Formula  Symmetry  System  Functional  Remark  Result  experiment
FeMnSe2  P-3m1, #164  -  DFT (PBE)  -  theoretical band gap E_g 0.0 eV  -
Sn2SbS2I3  Cmc21, #36  two-dimensional (2D) nanosheet, N = 2 layers  rev-vdW-DF2  -  average electron effective mass 0.32 mₑ  -
ZnI2O6  P3, #143  two-dimensional (2D) nanosheet, 1 monolayer  HSE06@PBE  -  theoretical band gap E_g 4.9 eV  bulk ZnI2O6 (P21): optical gap 3.9 eV (at room temperature, by optical absorption)
trigonal selenium  P3221, #154  point defect N_i⁰, supercell size: 27 atoms, reference: pure elements  r2SCAN+D3(BJ)-ATM  doubtful: it relaxed to a cell whose proportions differ from the given one's by over 8%  E_f 2.8 eV  -
TaSiC2  P3m1, #156  point defect In_Ta (site 1 of 4), 1/12 substitution  DFT (PBEsol)  -  energy of substitution 1.1 eV  -
GaInN2  Cm, #8  (010) face, film thickness 5.0 Å  RPBE  doubtful: it includes the strain energy of another functional's geometry  surface energy γ 1.4 J m⁻²  -
FeOCl (iron oxychloride)  P2/c, #13  -  LDA+U  -  largest atomic spin magnetic moment 4.200 Bohr magnetons  -
GaInSe2  Pm, #6  -  r2SCAN+D3(BJ)  -  average electron effective mass 0.13 mₑ  -
LiGaS2  Pna21  (100) surface, 9.8 Å film  MACE-MPA-0 (machine-learned potential)  -  surface energy γ 0.5 J m⁻²  -
Nb3Te4  P63/m, #176  (0001) face, film thickness 9.1 Å  DFT-LDA  -  E_vac − E_F 4.7 eV  -
VAlC2  R3m, #160  (11-20) face, film thickness 4.9 Å  DFT (PBE)  -  CBM depth below vacuum 4.0 eV  -
Al3Ga4As7  R3m, #160  point defect V_As⁰ (site 6 of 7), 56-site supercell  r2SCAN meta-GGA  doubtful: the moment doesn't fit the electron count, so bands are partly filled on this k-mesh  net spin magnetic moment per cell 0.778 Bohr magnetons; largest atomic spin magnetic moment 0.064 Bohr magnetons  -
AlGaB2N4  P3m1, #156  point defect C_N (next to 1 B), 1/16 substitution  DFT-LDA  -  unit-cell edge length a 2.834 angstrom; length of lattice vector c 9.477 angstrom; average distance from the dopant atom to the nearest neighboring atom 1.537 angstrom; volume change per atom 0.421 %  -
NbGeSb  P4/nmm  (100) surface, 7.4 Å film  DFT (PBE)  -  average DOS within approximately ±0.2 eV of the Fermi level 0.779 states/eV per atom  -
2H ε-gallium selenide  -  two-dimensional (2D) nanosheet, N = 4 layers  PBE+D3(BJ)  -  mean distance to the closest neighbouring atom 2.467 angstrom; height difference Δz between the highest and lowest atoms 28.64 angstrom; mean layer spacing 7.938 angstrom  -
HfSe2  -  neutral Se vacancy in a sheet, under +1% of biaxial strain in its plane, 36-atom cell  DFT (PBE)  -  E_vac − E_F 4.7 eV  -
AlGaSb2  R3m, #160  (11-20) face, film thickness 4.4 Å  DFT (PBE)  -  ionisation energy 5.0 eV  -
SiGe  P1, #1  point defect H_i⁰, 36-site supercell  DFT (PBEsol)  -  maximum host-atom displacement 0.485 angstrom  -
SnGe2  P-3m1, #164  -  DFT (PBE)  -  volume 28 Å3/atom  -
Al2Ru  Fm-3m  (110) surface, 8.2 Å film  PET-OMat-S (machine-learned potential)  -  surface energy γ 1.4 J m⁻²  -
NaCl-type strontium selenide  -  point defect V_Sr⁰, 32-site supercell  PBE+D3(BJ)  doubtful: the moment doesn't fit the electron count, so bands are partly filled on this k-mesh  net spin magnetic moment per cell 1.687 Bohr magnetons; largest atomic spin magnetic moment 0.223 Bohr magnetons  -
InGaP2  P3m1  -  PET-OMat-S (machine-learned potential)  -  formation energy -0.3 eV/atom  -
GaAl2Sb3  P3m1  (11-20) surface, 6.5 Å film  SCAN  doubtful: it includes the strain energy of another functional's geometry  surface energy γ 0.7 J m⁻²  -
AlGa3PAs3  R3m, #160  (11-20) face, film thickness 4.0 Å  DFT (PBEsol)  -  theoretical E_g (direct) 1.828 eV  -